Computed values

## Cs2Ba4Zn5Sn29 (R3), temperature: 300
Boltzmann equation in r2SCAN+rVV10 results
mean lattice thermal conductivity at 300 K by the Boltzmann equation in r2SCAN: 0.55 W/(m K)
lattice thermal conductivity in its worst direction at 300 K by the Boltzmann equation in r2SCAN: 0.54 W/(m K)
ratio of the best direction's lattice thermal conductivity to the worst's at 300 K by the Boltzmann equation in r2SCAN: 1.03
mean width of the phonons, as a share of their frequency, in r2SCAN with dispersion forces at 300 K: 4.0 %
share of the lattice thermal conductivity that is tunnelling between modes in r2SCAN with dispersion forces at 300 K: 26 %

## magnesium cobaltite (Fd-3m, No. 227), temperature: 300
Boltzmann equation in r2SCAN results
mean lattice thermal conductivity at 300 K by the Boltzmann equation in r2SCAN: 64.19 W/(m K)
lattice thermal conductivity in its worst direction at 300 K by the Boltzmann equation in r2SCAN: 64.19 W/(m K)
ratio of the best direction's lattice thermal conductivity to the worst's at 300 K by the Boltzmann equation in r2SCAN: 1.00
mean width of the phonons, as a share of their frequency, at 300 K by the Boltzmann equation in r2SCAN: 0.39 %
share of the lattice thermal conductivity that is tunnelling between modes at 300 K by the Boltzmann equation in r2SCAN: 1.68 %

## CaCo4Sn2Sb10 (P1, No. 1), temperature: 300
Boltzmann equation in r2SCAN+rVV10 results
mean lattice thermal conductivity at 300 K by the Boltzmann equation in r2SCAN: 3.93 W/(m K)
lattice thermal conductivity in its worst direction at 300 K by the Boltzmann equation in r2SCAN: 3.87 W/(m K)
ratio of the best direction's lattice thermal conductivity to the worst's at 300 K by the Boltzmann equation in r2SCAN: 1.04
mean width of the phonons, as a share of their frequency, at 300 K by the Boltzmann equation in r2SCAN: 0.93 %
share of the lattice thermal conductivity that is tunnelling between modes at 300 K by the Boltzmann equation in r2SCAN: 5.41 %

## Al2Si5C5N2 (R3m), temperature: 300, grain: 20
Boltzmann equation in r2SCAN+rVV10 results
mean lattice thermal conductivity at 300 K by the Boltzmann equation in r2SCAN: 244.44 W/(m K)
lattice thermal conductivity in its worst direction at 300 K by the Boltzmann equation in r2SCAN: 179.20 W/(m K)
ratio of the best direction's lattice thermal conductivity to the worst's at 300 K by the Boltzmann equation in r2SCAN: 1.55
mean width of the phonons, as a share of their frequency, at 300 K by the Boltzmann equation in r2SCAN: 0.15 %
share of the lattice thermal conductivity that is tunnelling between modes at 300 K by the Boltzmann equation in r2SCAN: 0.38 %
mean lattice thermal conductivity in r2SCAN with dispersion forces at 300 K in grains of 20 nm: 29.4 W/(m K)

## wurtzite ZnS (P63mc), temperature: 300
Boltzmann equation in r2SCAN+rVV10 results
mean lattice thermal conductivity at 300 K by the Boltzmann equation in r2SCAN: 38.55 W/(m K)
lattice thermal conductivity in r2SCAN with dispersion forces at 300 K in the worst direction: 38.2 W/(m K)
ratio of the best direction's lattice thermal conductivity to the worst's at 300 K by the Boltzmann equation in r2SCAN: 1.03
mean width of the phonons, as a share of their frequency, at 300 K by the Boltzmann equation in r2SCAN: 1.64 %
share of the lattice thermal conductivity that is tunnelling between modes at 300 K by the Boltzmann equation in r2SCAN: 0.18 %
observed: ZnS (zincblende, F-43m): thermal conductivity 0.264 W/(cm K) (273 K)

## KTl6In7S14 (R-3), temperature: 300
Boltzmann equation in r2SCAN results
mean lattice thermal conductivity at 300 K by the Boltzmann equation in r2SCAN: 0.85 W/(m K)
lattice thermal conductivity in its worst direction at 300 K by the Boltzmann equation in r2SCAN: 0.61 W/(m K)
ratio of the best direction's lattice thermal conductivity to the worst's at 300 K by the Boltzmann equation in r2SCAN: 1.60
mean width of the phonons, as a share of their frequency, at 300 K by the Boltzmann equation in r2SCAN: 7.13 %

## CaLa2Al2O7 (I4/mmm, No. 139), temperature: 300
Boltzmann equation in r2SCAN results
mean lattice thermal conductivity at 300 K by the Boltzmann equation in r2SCAN: 5.24 W/(m K)
lattice thermal conductivity in r2SCAN at 300 K in the worst direction: 3.90 W/(m K)
ratio of the best direction's lattice thermal conductivity to the worst's at 300 K by the Boltzmann equation in r2SCAN: 1.50
mean width of the phonons, as a share of their frequency, at 300 K by the Boltzmann equation in r2SCAN: 4.68 %
share of the lattice thermal conductivity that is tunnelling between modes at 300 K by the Boltzmann equation in r2SCAN: 15.10 %

## diyttrium trisulfide (P-4m2, No. 115), temperature: 300
Boltzmann equation in r2SCAN results
mean lattice thermal conductivity at 300 K by the Boltzmann equation in r2SCAN: 7.43 W/(m K)
lattice thermal conductivity in r2SCAN at 300 K in the worst direction: 5.88 W/(m K)
ratio of the lattice thermal conductivity in r2SCAN at 300 K in the best direction to that in the worst: 1.4
mean width of the phonons, as a share of their frequency, in r2SCAN at 300 K: 1.2 %
share of the lattice thermal conductivity that is tunnelling between modes at 300 K by the Boltzmann equation in r2SCAN: 1.51 %

## thortveitite (scandium pyrosilicate) (C2/m, No. 12), temperature: 300
Boltzmann equation in r2SCAN results
mean lattice thermal conductivity at 300 K by the Boltzmann equation in r2SCAN: 10.00 W/(m K)
lattice thermal conductivity in r2SCAN at 300 K in the worst direction: 9.10 W/(m K)
ratio of the best direction's lattice thermal conductivity to the worst's at 300 K by the Boltzmann equation in r2SCAN: 1.20
mean width of the phonons, as a share of their frequency, at 300 K by the Boltzmann equation in r2SCAN: 1.76 %
share of the lattice thermal conductivity that is tunnelling between modes at 300 K by the Boltzmann equation in r2SCAN: 4.12 %
observed: thermal conductivity 9.3 W/(m K) (polycrystal, 295 K, steady-state thermoreflectance)

## BeGeN2 (I-42d), temperature: 300
Boltzmann equation in r2SCAN results
mean lattice thermal conductivity at 300 K by the Boltzmann equation in r2SCAN: 78.98 W/(m K)
lattice thermal conductivity in r2SCAN at 300 K in the worst direction: 74.0 W/(m K)
ratio of the best direction's lattice thermal conductivity to the worst's at 300 K by the Boltzmann equation in r2SCAN: 1.19
mean width of the phonons, as a share of their frequency, at 300 K by the Boltzmann equation in r2SCAN: 0.23 %
share of the lattice thermal conductivity that is tunnelling between modes at 300 K by the Boltzmann equation in r2SCAN: 0.39 %

## CaBi2O6 (P42/mnm), temperature: 300, grain: 50
Boltzmann equation in r2SCAN results
remark: without scattering by electrons
mean lattice thermal conductivity at 300 K by the Boltzmann equation in r2SCAN: 8.57 W/(m K)
lattice thermal conductivity in its worst direction at 300 K by the Boltzmann equation in r2SCAN: 8.20 W/(m K)
ratio of the best direction's lattice thermal conductivity to the worst's at 300 K by the Boltzmann equation in r2SCAN: 1.07
mean lattice thermal conductivity in r2SCAN at 300 K in grains of 50 nm: 4.4 W/(m K)

## orthorhombic ZnGeN2 (Pna21), temperature: 300, grain: 20
Boltzmann equation in r2SCAN results
mean lattice thermal conductivity at 300 K by the Boltzmann equation in r2SCAN: 64.44 W/(m K)
lattice thermal conductivity in its worst direction at 300 K by the Boltzmann equation in r2SCAN: 62.39 W/(m K)
ratio of the best direction's lattice thermal conductivity to the worst's at 300 K by the Boltzmann equation in r2SCAN: 1.09
mean width of the phonons, as a share of their frequency, at 300 K by the Boltzmann equation in r2SCAN: 0.72 %
share of the lattice thermal conductivity that is tunnelling between modes at 300 K by the Boltzmann equation in r2SCAN: 0.31 %
mean lattice thermal conductivity in r2SCAN at 300 K in grains of 20 nm: 6.8 W/(m K)

## AcN (P63mc), temperature: 300
Boltzmann equation in r2SCAN results
mean lattice thermal conductivity at 300 K by the Boltzmann equation in r2SCAN: 26.39 W/(m K)
lattice thermal conductivity in its worst direction at 300 K by the Boltzmann equation in r2SCAN: 23.77 W/(m K)
ratio of the best direction's lattice thermal conductivity to the worst's at 300 K by the Boltzmann equation in r2SCAN: 1.33
mean width of the phonons, as a share of their frequency, at 300 K by the Boltzmann equation in r2SCAN: 0.70 %
share of the lattice thermal conductivity that is tunnelling between modes at 300 K by the Boltzmann equation in r2SCAN: 0.00 %

## HfSnO4 (Cmmm, No. 65), temperature: 300
Boltzmann equation in r2SCAN results
mean lattice thermal conductivity at 300 K by the Boltzmann equation in r2SCAN: 32.87 W/(m K)
lattice thermal conductivity in r2SCAN at 300 K in the worst direction: 25.3 W/(m K)
ratio of the best direction's lattice thermal conductivity to the worst's at 300 K by the Boltzmann equation in r2SCAN: 1.84
mean width of the phonons, as a share of their frequency, at 300 K by the Boltzmann equation in r2SCAN: 1.04 %
share of the lattice thermal conductivity that is tunnelling between modes at 300 K by the Boltzmann equation in r2SCAN: 0.95 %

## ZrAt2 (P63/mmc), temperature: 300
Boltzmann equation in r2SCAN+D4 results
mean lattice thermal conductivity at 300 K by the Boltzmann equation in r2SCAN: 6.41 W/(m K)
lattice thermal conductivity in its worst direction at 300 K by the Boltzmann equation in r2SCAN: 0.77 W/(m K)
ratio of the best direction's lattice thermal conductivity to the worst's at 300 K by the Boltzmann equation in r2SCAN: 11.99
mean width of the phonons, as a share of their frequency, at 300 K by the Boltzmann equation in r2SCAN: 1.25 %
share of the lattice thermal conductivity that is tunnelling between modes at 300 K by the Boltzmann equation in r2SCAN: 0.32 %

## SbTe2 (P21/c, No. 14), temperature: 300
Boltzmann equation in r2SCAN+rVV10 results
mean lattice thermal conductivity at 300 K by the Boltzmann equation in r2SCAN: 1.01 W/(m K)
lattice thermal conductivity in its worst direction at 300 K by the Boltzmann equation in r2SCAN: 0.29 W/(m K)
ratio of the best direction's lattice thermal conductivity to the worst's at 300 K by the Boltzmann equation in r2SCAN: 6.95
mean width of the phonons, as a share of their frequency, at 300 K by the Boltzmann equation in r2SCAN: 3.22 %
share of the lattice thermal conductivity that is tunnelling between modes at 300 K by the Boltzmann equation in r2SCAN: 14.63 %

## ScAlF6 (R-3), temperature: 300
Boltzmann equation in r2SCAN results
mean lattice thermal conductivity at 300 K by the Boltzmann equation in r2SCAN: 5.76 W/(m K)
lattice thermal conductivity in r2SCAN at 300 K in the worst direction: 5.20 W/(m K)
ratio of the best direction's lattice thermal conductivity to the worst's at 300 K by the Boltzmann equation in r2SCAN: 1.33
mean width of the phonons, as a share of their frequency, at 300 K by the Boltzmann equation in r2SCAN: 2.15 %
share of the lattice thermal conductivity that is tunnelling between modes at 300 K by the Boltzmann equation in r2SCAN: 7.29 %

## BeSiO3 (Aem2), temperature: 300
Boltzmann equation in r2SCAN results
mean lattice thermal conductivity at 300 K by the Boltzmann equation in r2SCAN: 35.30 W/(m K)
lattice thermal conductivity in r2SCAN at 300 K in the worst direction: 27.0 W/(m K)
ratio of the best direction's lattice thermal conductivity to the worst's at 300 K by the Boltzmann equation in r2SCAN: 1.61
mean width of the phonons, as a share of their frequency, at 300 K by the Boltzmann equation in r2SCAN: 0.81 %
share of the lattice thermal conductivity that is tunnelling between modes at 300 K by the Boltzmann equation in r2SCAN: 0.89 %

## Cu2S (P43212), temperature: 300
Boltzmann equation in r2SCAN results
mean lattice thermal conductivity at 300 K by the Boltzmann equation in r2SCAN: 1.11 W/(m K)
lattice thermal conductivity in its worst direction at 300 K by the Boltzmann equation in r2SCAN: 0.91 W/(m K)
ratio of the best direction's lattice thermal conductivity to the worst's at 300 K by the Boltzmann equation in r2SCAN: 1.33
mean width of the phonons, as a share of their frequency, in r2SCAN at 300 K: 6.2 %
share of the lattice thermal conductivity that is tunnelling between modes in r2SCAN at 300 K: 20 %
observed: Cu2S (phase not stated): thermal conductivity 0.00418 W/(cm K) (293.2 K)

## Cu3HfTe3I (R3m), temperature: 300
Boltzmann equation in r2SCAN+rVV10 results
mean lattice thermal conductivity at 300 K by the Boltzmann equation in r2SCAN: 1.03 W/(m K)
lattice thermal conductivity in its worst direction at 300 K by the Boltzmann equation in r2SCAN: 0.86 W/(m K)
ratio of the best direction's lattice thermal conductivity to the worst's at 300 K by the Boltzmann equation in r2SCAN: 1.60
mean width of the phonons, as a share of their frequency, at 300 K by the Boltzmann equation in r2SCAN: 4.59 %
share of the lattice thermal conductivity that is tunnelling between modes at 300 K by the Boltzmann equation in r2SCAN: 7.25 %

## SrB6O4N4 (C2/c, No. 15), temperature: 300
Boltzmann equation in r2SCAN results
mean lattice thermal conductivity at 300 K by the Boltzmann equation in r2SCAN: 9.00 W/(m K)
lattice thermal conductivity in r2SCAN at 300 K in the worst direction: 2.60 W/(m K)
ratio of the lattice thermal conductivity in r2SCAN at 300 K in the best direction to that in the worst: 6.9
mean width of the phonons, as a share of their frequency, in r2SCAN at 300 K: 1.7 %
share of the lattice thermal conductivity that is tunnelling between modes at 300 K by the Boltzmann equation in r2SCAN: 4.69 %

## stannite Cu2CdSnS4 (I-42m), temperature: 300
Boltzmann equation in r2SCAN+rVV10 results
mean lattice thermal conductivity at 300 K by the Boltzmann equation in r2SCAN: 6.62 W/(m K)
lattice thermal conductivity in its worst direction at 300 K by the Boltzmann equation in r2SCAN: 5.57 W/(m K)
ratio of the best direction's lattice thermal conductivity to the worst's at 300 K by the Boltzmann equation in r2SCAN: 1.28
mean width of the phonons, as a share of their frequency, in r2SCAN with dispersion forces at 300 K: 1.8 %
share of the lattice thermal conductivity that is tunnelling between modes at 300 K by the Boltzmann equation in r2SCAN: 1.70 %

## MgBeO2 (I-42d, No. 122), temperature: 300
Boltzmann equation in r2SCAN results
mean lattice thermal conductivity at 300 K by the Boltzmann equation in r2SCAN: 33.05 W/(m K)
lattice thermal conductivity in r2SCAN at 300 K in the worst direction: 30.0 W/(m K)
ratio of the best direction's lattice thermal conductivity to the worst's at 300 K by the Boltzmann equation in r2SCAN: 1.15
mean width of the phonons, as a share of their frequency, at 300 K by the Boltzmann equation in r2SCAN: 0.59 %
share of the lattice thermal conductivity that is tunnelling between modes at 300 K by the Boltzmann equation in r2SCAN: 1.39 %

## Be4SiO6 (C222, No. 21), temperature: 300
Boltzmann equation in r2SCAN results
mean lattice thermal conductivity at 300 K by the Boltzmann equation in r2SCAN: 89.69 W/(m K)
lattice thermal conductivity in its worst direction at 300 K by the Boltzmann equation in r2SCAN: 86.07 W/(m K)
ratio of the best direction's lattice thermal conductivity to the worst's at 300 K by the Boltzmann equation in r2SCAN: 1.12
mean width of the phonons, as a share of their frequency, at 300 K by the Boltzmann equation in r2SCAN: 0.29 %
share of the lattice thermal conductivity that is tunnelling between modes at 300 K by the Boltzmann equation in r2SCAN: 0.31 %

## IrSbTe (P213, No. 198), temperature: 300
Boltzmann equation in r2SCAN results
mean lattice thermal conductivity at 300 K by the Boltzmann equation in r2SCAN: 17.75 W/(m K)
lattice thermal conductivity in its worst direction at 300 K by the Boltzmann equation in r2SCAN: 17.75 W/(m K)
ratio of the best direction's lattice thermal conductivity to the worst's at 300 K by the Boltzmann equation in r2SCAN: 1.00
mean width of the phonons, as a share of their frequency, at 300 K by the Boltzmann equation in r2SCAN: 0.17 %
share of the lattice thermal conductivity that is tunnelling between modes at 300 K by the Boltzmann equation in r2SCAN: 0.39 %

## LaAlTeO6 (P312, No. 149), temperature: 300
Boltzmann equation in r2SCAN results
mean lattice thermal conductivity at 300 K by the Boltzmann equation in r2SCAN: 8.22 W/(m K)
lattice thermal conductivity in its worst direction at 300 K by the Boltzmann equation in r2SCAN: 7.14 W/(m K)
ratio of the best direction's lattice thermal conductivity to the worst's at 300 K by the Boltzmann equation in r2SCAN: 1.23
mean width of the phonons, as a share of their frequency, at 300 K by the Boltzmann equation in r2SCAN: 1.16 %
share of the lattice thermal conductivity that is tunnelling between modes at 300 K by the Boltzmann equation in r2SCAN: 2.43 %

## ZnInNS (Pmn21), temperature: 300, grain: 20
Boltzmann equation in r2SCAN+rVV10 results
mean lattice thermal conductivity at 300 K by the Boltzmann equation in r2SCAN: 25.94 W/(m K)
lattice thermal conductivity in its worst direction at 300 K by the Boltzmann equation in r2SCAN: 22.00 W/(m K)
ratio of the best direction's lattice thermal conductivity to the worst's at 300 K by the Boltzmann equation in r2SCAN: 1.42
mean width of the phonons, as a share of their frequency, at 300 K by the Boltzmann equation in r2SCAN: 0.77 %
share of the lattice thermal conductivity that is tunnelling between modes at 300 K by the Boltzmann equation in r2SCAN: 0.51 %
mean lattice thermal conductivity in r2SCAN with dispersion forces at 300 K in grains of 20 nm: 4.53 W/(m K)

## norbergite-type Al3BO6, temperature: 300, grain: 20
Boltzmann equation in r2SCAN results
mean lattice thermal conductivity at 300 K by the Boltzmann equation in r2SCAN: 15.03 W/(m K)
lattice thermal conductivity in its worst direction at 300 K by the Boltzmann equation in r2SCAN: 12.79 W/(m K)
ratio of the best direction's lattice thermal conductivity to the worst's at 300 K by the Boltzmann equation in r2SCAN: 1.41
mean width of the phonons, as a share of their frequency, at 300 K by the Boltzmann equation in r2SCAN: 0.90 %
share of the lattice thermal conductivity that is tunnelling between modes at 300 K by the Boltzmann equation in r2SCAN: 5.87 %
mean lattice thermal conductivity in r2SCAN at 300 K in grains of 20 nm: 6.1 W/(m K)

## Ba3Tb4O9 (P21, No. 4), temperature: 300
Boltzmann equation in r2SCAN results
mean lattice thermal conductivity at 300 K by the Boltzmann equation in r2SCAN: 1.20 W/(m K)
lattice thermal conductivity in its worst direction at 300 K by the Boltzmann equation in r2SCAN: 1.10 W/(m K)
ratio of the best direction's lattice thermal conductivity to the worst's at 300 K by the Boltzmann equation in r2SCAN: 1.16
mean width of the phonons, as a share of their frequency, in r2SCAN at 300 K: 7.1 %
share of the lattice thermal conductivity that is tunnelling between modes in r2SCAN at 300 K: 49 %

## Lu6Cr3Th11O40 (P-42m, No. 111), temperature: 300
Boltzmann equation in r2SCAN results
mean lattice thermal conductivity at 300 K by the Boltzmann equation in r2SCAN: 6.33 W/(m K)
mean width of the phonons, as a share of their frequency, in r2SCAN at 300 K: 2.6 %
share of the lattice thermal conductivity that is tunnelling between modes at 300 K by the Boltzmann equation in r2SCAN: 16.75 %

## Ge3SiO8 (C2/m, No. 12), temperature: 300
Boltzmann equation in r2SCAN results
mean lattice thermal conductivity at 300 K by the Boltzmann equation in r2SCAN: 36.01 W/(m K)
lattice thermal conductivity in r2SCAN at 300 K in the worst direction: 29.6 W/(m K)
ratio of the best direction's lattice thermal conductivity to the worst's at 300 K by the Boltzmann equation in r2SCAN: 1.49
mean width of the phonons, as a share of their frequency, at 300 K by the Boltzmann equation in r2SCAN: 0.81 %
share of the lattice thermal conductivity that is tunnelling between modes at 300 K by the Boltzmann equation in r2SCAN: 1.17 %

## Ag2ZnGeTe4 (I-4, No. 82), temperature: 300
Boltzmann equation in r2SCAN+rVV10 results
mean lattice thermal conductivity at 300 K by the Boltzmann equation in r2SCAN: 1.18 W/(m K)
lattice thermal conductivity in its worst direction at 300 K by the Boltzmann equation in r2SCAN: 1.15 W/(m K)
ratio of the best direction's lattice thermal conductivity to the worst's at 300 K by the Boltzmann equation in r2SCAN: 1.04
mean width of the phonons, as a share of their frequency, at 300 K by the Boltzmann equation in r2SCAN: 4.05 %
share of the lattice thermal conductivity that is tunnelling between modes at 300 K by the Boltzmann equation in r2SCAN: 7.68 %